Computed values

According to DFT (LDA), grattarolaite (Fe3PO7) (biaxial ε∥ = -2.4%, (0001) plane) (remark: not the ground state) has a magnetic moment of 1.36 μB per atom.
At the MACE-MPA-0+D3(BJ) (machine-learned potential) level, Hf2S3Se [P3m1] (sheared by +2.25% between the [0001] and [11-20] axes) shows a strain energy per atom of 0.242 meV/atom and a σ_shear of 0.160 GPa.
According to optB88-vdW, HgSnAsBi [R3m] has a calculated VBM–CBM gap of 0.00 eV.
At the PBE+D3(BJ) level, TiSn3S5Se3 [P3m1] (+2.4% [1-100] uniaxial strain) (remark: doubtful: the cells may differ in a second way, such as a distortion that only some of them made, so their differences needn't come from the stated change) shows a strain energy per atom of 4.046 meV/atom.
At the DFT-r2SCAN level, Rb2VWO6 [P4/mmm] shows a largest single-site spin moment (m_max) of 1.170 μB.
At the vdW-DF-cx level, GeSnSe2Te [R3m] shows an electronic density of states near the Fermi level (within about 0.2 eV) of 0.383 states/eV per atom.
At the PBE+D3 level, Mg2SnGeO6 [R3] shows a hole effective mass mh* harmonically averaged over directions of 2.078 m0.
At the WC level, YbMn2Sb2 [P-3m1] shows a magnetic moment of 0.00 μB per atom.
According to PBE0, BaSrTi2O6 (BST50) [P4mm] has a calculated lowest direct bandgap of 4.418 eV. As measured, BaSrTi2O6 (alloy, Pm-3m) has a smallest direct gap of 3.96 eV (film, optical transmittance).
At the HSEsol level, a 2D slab of WMo3O12 (uniaxially strained in-plane by +1%, normal to a shortest lattice vector) shows a calculated VBM–CBM gap of 1.06 eV.
According to DFT-PBEsol, Li2FeNi3O8 [R-3m] (+1.5% [0001] uniaxial strain) (remark: doubtful) has a mean transverse normal strain of -0.418 %.
According to DFT-r2SCAN, TaNbO5 [P2/m] has a cell length a of 6.220 Å, a unit-cell edge length b of 3.787 Å, a c of 7.341 Å, a ρ_calc of 6.797 g cm⁻³, an average nearest-neighbor distance of 1.952 Å and a conventional unit-cell parameter β of 90.42 °.
According to DFT (LDA), In2AlSb3 [P3m1] (-1% [11-20] uniaxial strain) has a cell volume per atom of 31.3 Å^3/atom.
According to DFT-r2SCAN, hexagonal LiO [P63/mmc] (-0.75% biaxial strain in the (0001) plane) has an electron band mass of 0.89 m0.
According to DFT-PBE, La2LuAlO6 [R3] has a calculated lowest direct bandgap of 4.229 eV.
At the DFT-r2SCAN level, Au3Cu3Sn2 [P-6m2] (biaxial ε∥ = +1%, (0001) plane) (remark: doubtful) shows a strain energy per atom of 0.678 meV/atom.